Computed values

Si2N2O in Cmc21 by optB88-vdW => calculated smallest direct gap 5.030 eV
LuAgSSe in #166 by RS-DDH => calculated smallest direct gap 2.375 eV
tetragonal BaO₂ in #139, +1.5% uniaxial strain along [001] by HSE06 hybrid DFT => calculated smallest direct gap 3.805 eV
GaAl₂N₃ in #164, +1.2% shear strain between [0001] and [1-100] by GLLB-SC => calculated smallest direct gap 5.770 eV; vs experiment: GaAl2N3 (alloy, P63mc): band gap 4.87 eV (film, optical transmittance and reflectance)
Sn₂ClF₅ in #107, on the lattice of Pb2ClF5 by SCAN0 => calculated smallest direct gap 6.158 eV
B3 BeSe, +0.5% biaxial strain in the (001) plane by DFT (PBEsol) => calculated smallest direct gap 4.189 eV; vs experiment: unstrained BeSe (zincblende, F-43m): smallest direct gap 5.5 eV (direct gap at zone centre)
rhombohedral BaBiO₃ by WC (remark: doubtful: the cell's symmetry or starting geometry may have kept it from a lower structure) => calculated smallest direct gap 1.103 eV
Mg₂Se₃O in #4, on the lattice of Mg2S3O by r²SCAN+D4 => calculated smallest direct gap 1.442 eV